DFT results

Cu3Au-type Ir3Ta by DFT (r2SCAN) → computed E_g 0.00 eV
(11-20) AuPd surface (R-3m), 5.6 Å film by DFT (LDA) → computed E_g 0.00 eV
(100) tetragonal AuBr3Cs surface, 7.9 Å film by revTPSS → computed E_g 1.52 eV [measured: bulk AuBr3Cs (distorted perovskite, I4/mmm): optical gap = 1.6 eV (optical reflectivity)]
MgO6Ta2 (Amm2) by hybrid DFT (HSE06) → computed E_g 5.29 eV [measured: MgO6Ta2 (P42/mnm): optical gap = 4.28 eV (at an unstated temperature, from the absorption edge in transmission, on a single crystal)]
(11-20) PtSTe surface (P3m1), 3.8 Å film by DFT-PBE → computed E_g 0.64 eV
Ge2IrPd2PtSi2 (Pm) by DFT-PBEsol → computed E_g 0.00 eV
α-GeSe (Pnma), sheet, 2 layers by DFT-PBE → computed E_g 1.00 eV [measured: GeSe (Pnma): band gap = 1.26 eV (nanostructure, 4 layers, diffuse reflectance)]
ferroelectric LiTaO3 (R3c) by DFT-PBE → computed E_g 3.71 eV [measured: band gap = 4.71 eV (UV absorption edge)]
TiB (Pnma), (001) surface, 6.8 Å film by DFT (LDA) → computed E_g 0.00 eV [measured: bulk TiB (Pnma): band gap = 0 eV (a metal, no gap)]
(010) Al4As3Sb surface (Cm), 10.3 Å film by HSE06@PBE → computed E_g 1.32 eV
ZnSnAsP (Cc) by WC → computed E_g 0.37 eV
ZnTlGaO4 (R3m), (11-20) surface, 6.8 Å film by DFT-PBEsol → computed E_g 0.63 eV
SnGe2O6 (C2/c), (001) surface, 5.3 Å film by HSE06@PBE → computed E_g 2.79 eV
HfO2, (100) film, about 10 Å thick, with Se for the outermost O by AM05 → computed E_g 0.31 eV
(110) BaBiClSr surface (P4/mmm), 13.2 Å film by hybrid DFT (HSE06) → computed E_g 0.84 eV
Ru2GeSi (P4/mmm), (110) surface, 4.2 Å film by DFT-PBE → computed E_g 0.00 eV [measured: bulk RuSi0.5Ge0.5 (alloy, P213): band gap = 0.2 eV (electrical transport)]
(001) NbPt2 surface (Immm), 12.7 Å film by DFT-PBEsol → computed E_g 0.00 eV
I2SSb2Se (Pmc2_1) by DFT (LDA) → computed E_g 1.19 eV
(11-20) F4NaY surface (R-3m), 7.9 Å film by PBE0@PBE → computed E_g 9.05 eV
ClNZn2 (R3m), freestanding sheet, 1 layer by PBE+D3(BJ) → computed E_g 0.50 eV [measured: bulk ClNZn2 (Pna21): band gap = 3.21 eV]
GaN3Sc2, (10-10)-oriented film, about 8 Å thick ({211} on the underlying cubic axes) by DFT-PBE → computed E_g 0.84 eV
matlockite-type CaClF by WC → computed E_g 5.71 eV
InLiTe2 (P3m1) by hybrid DFT (HSE06) → computed E_g 0.70 eV [measured: InLiTe2 (chalcopyrite, I-42d): band gap = 1.46 eV]
PtS4Sn (P2/m), freestanding sheet, 2 layers by PBE+D3(BJ) → computed E_g 1.25 eV
Al2AsN (P4/mmm) by hybrid DFT (HSE06) → computed E_g 0.00 eV
(110) B2 AlCo surface (Pm-3m), 10.0 Å film by vdW-DF-cx → computed E_g 0.00 eV [measured: bulk AlCo (Pm-3m): band gap = 0 eV (metallic, no gap)]
Cd3STe2 (P31m) by DFT (LDA) → computed E_g 0.29 eV
(10-10) Mg2PtSi surface (P6_3/mmc), 11.0 Å film by DFT-PBE → computed E_g 0.00 eV
BaScO2I (Cmcm) by HSEsol → computed E_g 4.07 eV
(001) orthorhombic NaO3Ta surface (Pnma), 5.5 Å film by DFT-PBE → computed E_g 3.48 eV [measured: bulk NaO3Ta (orthorhombic, Pnma): band gap = 4.1 eV (direct)]
(001) N3Sc2Y surface (Cmcm), 11.7 Å film by B3LYP → computed E_g 1.59 eV
(11-20) InN4Sc3 surface (R-3m), 8.0 Å film by DFT (r2SCAN) → computed E_g 0.72 eV